Calculated properties

| Formula | Symmetry | System | Method | Result | experiment |
|---|---|---|---|---|---|
| tetragonal PbTiO3 | P4mm | Pb-site Sb (SbPb), 25% Sb | DFT (PBE) | lattice constant a 3.855 Å; lattice constant c 4.713 Å; mean distance from the doped site to its 4 nearest neighbours 2.119 Å; change in volume per atom -0.344 % | - |
| HfO2 | P-3m1 | O-site As (AsO), 1 in 18 | PBE+D3(BJ) | lattice constant a 3.258 Å; lattice constant c 4.927 Å; mean distance from the doped site to its 3 nearest neighbours 2.731 Å; change in volume per atom 8.355 % | - |
| shandite-type Rh3Pb2Se2 | - | - | DFT (PBEsol) | lattice constant a 5.722 Å; lattice constant c 14.39 Å | a = 5.721 Å (293 K, X-ray diffraction) |
| α-GeTe | R3m | - | DFT (PBE) | lattice constant a 4.219 Å; lattice constant c 10.85 Å; density 5.967 g/cm³; mean distance to the nearest neighbour 2.849 Å; shortest distance between two atoms 2.849 Å | a = 4.17, c = 10.66 Å (rhombohedral), density 6.2 g/cm³ (approximate) |
| HfN | P63/mmc | Hf-site Zr (ZrHf), under -3% of biaxial strain in the (0001) plane, 5.56% Zr | DFT (PBE) | lattice constant a 3.056 Å; lattice constant c 5.526 Å; mean distance from the doped site to its 6 nearest neighbours 2.260 Å; change in volume per atom 0.035 % | - |
| ZrTi2N3 | P-3m1 | - | r2SCAN meta-GGA | lattice constant a 3.087 Å; lattice constant c 7.548 Å | - |
| MnFeCoSi | F-43m | - | DFT-LDA | lattice constant a 5.481 Å | a = 5.658 Å (polycrystal, 295 K, X-ray diffraction) |
| A-type Y2O3 | P-3m1 | - | DFT (PBE) | lattice constant a 3.670 Å; lattice constant c 5.900 Å; density 5.449 g/cm³; mean distance to the nearest neighbour 2.281 Å; shortest distance between two atoms 2.205 Å | Y2O3 (cubic, Ia-3): density 5.03 g/cm³ (theoretical density) |
| GaAl2PAs2 | Cm | P-site Te (TeP), 11.1% Te | r2SCAN meta-GGA | lattice constant a 13.21 Å; lattice constant b 3.981 Å; lattice constant c 5.619 Å; mean distance from the doped site to its 4 nearest neighbours 2.665 Å; change in volume per atom 1.240 % | - |
| Sn3Se2Te | P-3m1 | - | DFT (PBE) | lattice constant a 4.360 Å; lattice constant c 10.68 Å | - |
| ordered In1.5Ga0.5O3 | R3 | O-site F (FO) (site 2 of 2), 1 in 24 | DFT (PBE) | lattice constant a 5.469 Å; lattice constant c 14.52 Å; mean distance from the doped site to its 4 nearest neighbours 2.321 Å; change in volume per atom 1.593 % | - |
| YF3 | Pnma | Y-site Ti (TiY), 12.5% Ti | DFT (PBE) | lattice constant a 6.117 Å; lattice constant b 6.855 Å; lattice constant c 4.807 Å; mean distance from the doped site to its 8 nearest neighbours 2.166 Å; change in volume per atom -2.445 % | - |
| Au3PS3 | R3c | - | DFT (PBEsol) | lattice constant a 10.48 Å; lattice constant c 8.981 Å; density 8.373 g/cm³; mean distance to the nearest neighbour 2.235 Å; mean distance from P to its 3 nearest neighbours 2.187 Å | - |
| TiTaC2 | P4/mmm | Ti-site Mn (MnTi), 1 in 8 | r2SCAN meta-GGA | lattice constant a 3.119 Å; lattice constant c 4.386 Å; mean distance from the doped site to its 6 nearest neighbours 2.189 Å; change in volume per atom -0.265 % | - |
| brookite (TiO2) | - | - | DFT (PBE) | lattice constant a 5.173 Å; lattice constant b 9.261 Å; lattice constant c 5.506 Å; density 4.022 g/cm³; mean distance to the nearest neighbour 1.885 Å; shortest distance between two atoms 1.862 Å | a = 9.19 Å (oP24, on the paper's own axes), density 4170 kg/m³, or 4.17 g/cm³ (brookite) |
| AlBN2 | P3m1 | - | r2SCAN meta-GGA | lattice constant a 2.858 Å; lattice constant c 4.648 Å; density 3.325 g/cm³; mean distance to the nearest neighbour 1.642 Å; shortest distance between two atoms 1.518 Å | - |
| Ge2BiSbSe5 | Cm | - | DFT (PBEsol) | lattice constant a 12.65 Å; lattice constant b 5.686 Å; lattice constant c 8.987 Å; density 6.139 g/cm³; mean distance to the nearest neighbour 2.641 Å; mean distance from Sb to its 6 nearest neighbours 2.860 Å | - |
| Ni2In3 | P-3m1 | - | DFT (PBE) | lattice constant a 4.432 Å; lattice constant c 5.369 Å; density 8.395 g/cm³; mean distance to the nearest neighbour 2.660 Å; shortest distance between two atoms 2.658 Å | a = 4.387, c = 5.295 Å (δ', D5_13) |
| HfNbSi2O8 | I-4m2 | - | DFT (PBE) | lattice constant a 6.626 Å; lattice constant c 5.960 Å | - |
| TiMn2Sn | Ama2 | - | DFT (PBEsol) | lattice constant a 4.424 Å; lattice constant b 9.867 Å; lattice constant c 5.312 Å; density 7.918 g/cm³; mean distance to the nearest neighbour 2.498 Å; shortest distance between two atoms 2.391 Å | - |
| SnGeO4 | Pmn21 | - | DFT (PBE) | lattice constant a 3.082 Å; lattice constant b 9.329 Å; lattice constant c 4.631 Å | - |
| ordered Si0.5Ge0.125Sn0.375 | R3m | Si-site Al (AlSi) (site 3 of 4), 25% Al | DFT (PBEsol) | lattice constant a 4.122 Å; lattice constant c 42.40 Å; mean distance from the doped site to its 4 nearest neighbours 2.678 Å; change in volume per atom 1.800 % | - |
| ordered Ge0.75Si0.25O2 | C2/m | Si-site Ga (GaSi), 1 in 4 | r2SCAN meta-GGA | lattice constant a 8.757 Å; lattice constant b 5.677 Å; lattice constant c 4.379 Å; mean distance from the doped site to its 6 nearest neighbours 1.938 Å; change in volume per atom 1.818 % | - |
| TiNbC2 | R-3m | - | DFT (PBEsol) | lattice constant a 3.096 Å; lattice constant c 15.13 Å; density 6.538 g/cm³; mean distance to the nearest neighbour 2.179 Å; shortest distance between two atoms 2.171 Å | - |
| AlN | - | N-site C (CN), 6.25% C | DFT (PBEsol) | lattice constant a 3.137 Å; lattice constant c 4.965 Å; mean distance from the doped site to its 4 nearest neighbours 1.960 Å; change in volume per atom 1.089 % | - |
| SbAs4 | C2/m | - | DFT (PBE) | lattice constant a 7.665 Å; lattice constant b 3.933 Å; lattice constant c 16.24 Å | - |
| BPS4 | I222 | under +2.4% of biaxial strain in the (001) plane | rev-vdW-DF2 | lattice constant a 5.394 Å; lattice constant b 5.733 Å; lattice constant c 8.466 Å | BPS4 (I222): a = 5.25, b = 5.6, c = 9.04 Å (diffraction, on the paper's own axes) |
| ordered Sc0.6Al0.4N | R-3m | Al-site In (InAl), 1 in 8 | DFT (PBE) | lattice constant a 3.108 Å; lattice constant c 37.88 Å; mean distance from the doped site to its 6 nearest neighbours 2.247 Å; change in volume per atom 2.399 % | - |
| SnSi11 | P-4m2 | Sn-site Sb (SbSn), 1 in 4 | r2SCAN meta-GGA | lattice constant a 3.911 Å; lattice constant c 16.58 Å; mean distance from the doped site to its 4 nearest neighbours 2.578 Å; change in volume per atom -0.193 % | - |
| In2SeS | P3m1 | Cd substituting for In (site 3 of 4), 1 in 16 | PBE+D3(BJ) | lattice constant a 3.978 Å; lattice constant c 16.03 Å; mean distance from the doped site to its 4 nearest neighbours 2.669 Å; change in volume per atom -0.907 % | - |
| ordered Ga0.5Al0.5As | Cm | - | DFT (PBEsol) | lattice constant a 14.92 Å; lattice constant b 4.013 Å; lattice constant c 6.942 Å; density 4.452 g/cm³; mean distance to the nearest neighbour 2.458 Å; β of the conventional cell 117.7 ° | - |
| B2CSe | - | two-dimensional crystal | DFT (PBE) | lattice constant a 2.966 Å; mean distance to the nearest neighbour 1.746 Å; height between the outermost atoms 2.814 Å; mean distance from Se to its 3 nearest neighbours 2.007 Å | - |